First-principles data

Crystal, Symmetry, System, Theory, Result, experiment
Ga2N3Sc, "P3m1, No. 156", -, PBEsol, volumetric mass density 5.087 g cm⁻³; ⟨d_NN⟩ 1.969 Å; unit-cell edge length a 3.259 Å; c-axis length 8.037 Å; mean Ga-site bond distance (CN = 4) 1.974 Å, -
Cd2HgSe3, "I-4m2, No. 119", -, PBEsol, volumetric mass density 6.431 g cm⁻³; ⟨d_NN⟩ 2.642 Å; unit-cell edge length a 4.327 Å; c-axis length 18.27 Å; mean Se-site bond distance (CN = 4) 2.645 Å, -
gallium(II) sulfide, "P63/mmc, No. 194", started as NiAs type, PBE+D3(BJ), volumetric mass density 4.744 g cm⁻³; ⟨d_NN⟩ 2.618 Å; unit-cell edge length a 3.572 Å; c-axis length 6.449 Å; closest interatomic contact involving gallium 2.618 Å, "GaS (hexagonal (lamellar), P63/mmc): density = 3.86 g/cm³"
cesium hexabromoselenate, "Fm-3m, No. 225", +0.5% biaxial strain in the (001) plane, PBEsol, volumetric mass density 4.474 g cm⁻³; ⟨d_NN⟩ 2.844 Å; minimum distance from Br to its nearest neighbors 2.576 Å; maximum distance from Br to its first-shell neighbors 2.578 Å; out-of-plane strain normal to (001) -0.447 %, -
Ba2NbO6Ti, "P4/mmm, No. 123", -, PBEsol, volumetric mass density 6.512 g cm⁻³; ⟨d_NN⟩ 2.166 Å; unit-cell edge length a 4.027 Å; c-axis length 8.043 Å; mean Nb-site bond distance (CN = 6) 2.014 Å, -
FeNi2, "Cmmm, No. 65", -, PBE, volumetric mass density 8.568 g cm⁻³; ⟨d_NN⟩ 2.501 Å; unit-cell edge length a 3.538 Å; b lattice parameter 10.69 Å; c-axis length 3.552 Å, "FeNi2 (awaruite, Pm-3m): density = 8.1 g/cm³ (natural mineral, specific gravity, minor Co, S and SiO2)"
Cu2S2Tl, "I4/mmm, No. 139", -, r2SCAN, volumetric mass density 6.834 g cm⁻³; ⟨d_NN⟩ 2.535 Å; unit-cell edge length a 3.761 Å; c-axis length 13.59 Å; mean S-site bond distance (CN = 4) 2.335 Å, "a = 3.777, c = 13.379 Å (diffraction)"
4H-silver, -, -, r2SCAN, volumetric mass density 10.33 g cm⁻³; ⟨d_NN⟩ 2.905 Å; unit-cell edge length a 2.907 Å; c-axis length 9.483 Å; closest interatomic contact involving silver 2.905 Å, "a = 2.886, c = 10 Å (diffraction); Ag (Fm-3m): density = 10.53 g/cm³ (cast)"